ordered In0.4Ga0.2Al0.4P [No. 44]
functional: DFT (LDA)
remark: doubtful
electron effective mass: 0.37 mₑ

pyrochlore La2Ti2O7 [Fd-3m], +1.5% uniaxial strain along [110], other dimensions held
functional: DFT (r2SCAN)
average nearest-neighbour interatomic distance: 2.071 Å
d_min(Ti–first shell): 1.992 Å
maximum distance from Ti to its first-shell neighbors: 2.019 Å

TiMo2PtS8 [No. 156]
functional: PBE+D3(BJ)
ΔEf: -0.77 eV atom⁻¹

ScFe2O4 [I41/a]
functional: DFT (r2SCAN)
largest atomic spin magnetic moment: 3.640 μB

hcp Sc
functional: DFT-PBE
volume per atom: 24.6 Å³/atom
lab value: volume = 24.97 Å³/atom (diffraction)

TlInNP [No. 160], 1.5 GPa
functional: DFT (LDA)
electronic density of states at the Fermi level N(EF): 0.185 states/eV per atom

LaCu2 [No. 191], biaxial ε∥ = -1.5%, (11-20) plane
functional: PET-OMat-S (machine-learned potential)
E(ε) − E(0): 1.903 meV atom⁻¹
average in-plane stress (tensile positive): -0.960 GPa

WO3 [No. 63], biaxial ε∥ = +0.8%, (010) plane
functional: vdW-DF-cx
volume per atom: 14.2 Å³/atom
lab value: unstrained WO3 (P21/c): volume = 13.22 Å³/atom (diffraction)

Ta5TiC3Si3 [No. 8]
functional: SCAN
remark: doubtful: it includes the strain energy of another functional's geometry
ΔEf: -0.38 eV atom⁻¹

In4Te2SeS [P3m1], +1% uniaxial strain along [11-20]
functional: PBE+D3(BJ)
a: 4.149 Å
cell length c: 16.65 Å
density ρ: 5.490 g/cm³
average nearest-neighbour interatomic distance: 2.715 Å
d_min(Te–first shell): 2.811 Å
maximum distance from Te to its first-shell neighbors: 2.817 Å

Sn4PbGe5 [No. 160]
functional: MACE-MPA-0 (machine-learned potential)
bulk modulus B0: 42 GPa

ordered In0.25Ga0.5Al0.25P [No. 160], with the lattice vectors of InGa2AlAs4
functional: PBE+D4
calculated minimum direct band gap: 0.287 eV